{"formula": "Ru3NiSi8", "sg": "No. 166", "xc": "DFT-PBE", "volume [Å3/atom]": 14.9}
{"formula": "NaCl-type yttrium arsenide", "xc": "TPSS", "volume [Å3/atom]": 24.6, "observed": "volume 24.21 Å³/atom (diffraction)"}
{"formula": "SnWO5", "sg": "No. 31", "case": "-4.5% biaxial strain in the (010) plane", "xc": "PET-OMat-S (machine-learned potential)", "volume [Å3/atom]": 13.6}
{"formula": "orthorhombic tantalum(V) nitride", "case": "-2.4% biaxial strain in the (001) plane", "xc": "DFT-PBE", "volume [Å3/atom]": 12.7, "observed": "unstrained Ta3N5 (Cmcm): volume 12.82 Å³/atom (diffraction)"}
{"formula": "Pb2Si4C3Ge3", "sg": "No. 156", "case": "at 1 GPa", "xc": "optB88-vdW", "volume [Å3/atom]": 18.5}
{"formula": "Zr2Si3O10", "sg": "No. 5", "xc": "DFT-PBE", "remark": "doubtful: it relaxed to a cell whose proportions differ from the given one's by over 8%", "volume [Å3/atom]": 27.9}
{"formula": "TaNbN2", "sg": "No. 44", "xc": "DFT-PBE", "volume [Å3/atom]": 10.9}
{"formula": "InGa3B2As6", "sg": "P3m1", "xc": "PET-OMAD-S (machine-learned potential)", "volume [Å3/atom]": 20.4}
{"formula": "Nb5N6", "sg": "P63/mcm", "xc": "DFT-PBEsol", "volume [Å3/atom]": 10.9, "observed": "volume 11.02 Å³/atom (diffraction)"}
{"formula": "PbGeC2", "sg": "No. 115", "xc": "DFT-PBEsol", "volume [Å3/atom]": 14.8}
{"formula": "SnZnS2", "sg": "No. 8", "xc": "PBE+D3(BJ)", "volume [Å3/atom]": 21.1}
{"formula": "LaAuSi", "sg": "No. 109", "xc": "SevenNet-0 (machine-learned potential)", "volume [Å3/atom]": 23.5}
{"formula": "Zn2SSe", "sg": "No. 216", "xc": "PET-OMAD-S (machine-learned potential)", "volume [Å3/atom]": 20.8}
{"formula": "Li7NbO6", "sg": "No. 146", "case": "+1% biaxial strain in the (0001) plane", "xc": "PET-OMat-S (machine-learned potential)", "volume [Å3/atom]": 9.6}
{"formula": "TiNbCN", "sg": "P-6m2", "xc": "DFT-PBEsol", "volume [Å3/atom]": 12.0}
{"formula": "In2AlN3", "sg": "No. 36", "xc": "PBEsol+D3", "volume [Å3/atom]": 13.6}
{"formula": "CuAu-ordered GaInSb2", "xc": "revPBE+D3(BJ)", "volume [Å3/atom]": 31.5}
{"formula": "Nb (niobium metal)", "xc": "DFT (LDA)", "volume [Å3/atom]": 17.2, "observed": "volume 18.56 Å³/atom (diffraction)"}
{"formula": "GeSi3C4", "sg": "P3m1", "xc": "PET-OMat-S+D3(BJ) (machine-learned potential)", "volume [Å3/atom]": 10.7}
{"formula": "In4As3P", "sg": "No. 215", "xc": "DFT (r2SCAN)", "volume [Å3/atom]": 27.8}
{"formula": "B1 aluminum nitride", "case": "-4.5% biaxial strain in the (110) plane", "xc": "MEAM (force field)", "volume [Å3/atom]": 7.9, "observed": "unstrained AlN (P63mc): volume 10.43 Å³/atom (diffraction)"}
{"formula": "In3Ga2AlSb6", "sg": "No. 8", "case": "+0.75% biaxial strain in the (001) plane", "xc": "MACE-MPA-0+D3(BJ) (machine-learned potential)", "volume [Å3/atom]": 32.0}
{"formula": "NiMn", "sg": "No. 38", "case": "at 10 GPa", "xc": "rev-vdW-DF2", "volume [Å3/atom]": 10.4, "observed": "NiMn (P4/mmm) at ambient pressure: volume 11.89 Å³/atom (diffraction)"}
{"formula": "antiperovskite La3AlC", "xc": "DFT-PBEsol", "volume [Å3/atom]": 27.0}
{"formula": "TlGaBiI", "sg": "No. 186", "xc": "DFT-PBEsol", "volume [Å3/atom]": 36.6}
{"formula": "PtCoGeSi", "sg": "Pm", "case": "+3% biaxial strain in the (100) plane", "xc": "PET-OMAD-S (machine-learned potential)", "volume [Å3/atom]": 14.2}
{"formula": "AgCrSeTe", "sg": "R3m", "case": "-1.5% biaxial strain in the (0001) plane", "xc": "MACE-MPA-0 (machine-learned potential)", "volume [Å3/atom]": 28.4}
{"formula": "CdZnSnO4", "sg": "No. 51", "case": "+3% uniaxial strain along [001]", "xc": "SevenNet-l3i5 (machine-learned potential)", "volume [Å3/atom]": 13.6}
{"formula": "half-Heusler ZrCoBi", "xc": "DFT-PBEsol", "volume [Å3/atom]": 19.3}
{"formula": "Ni (nickel)", "xc": "DFT-PBE", "volume [Å3/atom]": 10.9, "observed": "volume 10.94 Å³/atom (293 K, diffraction)"}
{"formula": "SnO2 (stannic oxide)", "sg": "No. 154", "xc": "PW91", "volume [Å3/atom]": 17.0, "observed": "SnO2 (P42/mnm): volume 11.92 Å³/atom (diffraction)"}
{"formula": "B6N5As", "sg": "Amm2", "xc": "r2SCAN+D3(BJ)", "volume [Å3/atom]": 10.1}